First-principles data

r2SCAN meta-GGA predicts that hexagonal CsMnI3 (P6_3/mmc) has a maximum atomic magnetic moment μ_max of 4.54 μ_B, a magnetisation μ0M of 0.00 T and an energy gain of the FM state over the most stable alternative spin configuration of -28 meV per magnetic atom. As measured, CsMnI3 (P63/mmc) has an ordered moment of 3.7 μB (powder, for Mn, neutron diffraction).
r2SCAN+rVV10 predicts that monoclinic Rb2RuCl4F2 (C2/m) has a maximum atomic magnetic moment μ_max of 1.14 μ_B, a magnetisation μ0M of 0.00 T and an energy gain of the FM state over the most stable alternative spin configuration of -2 meV per magnetic atom.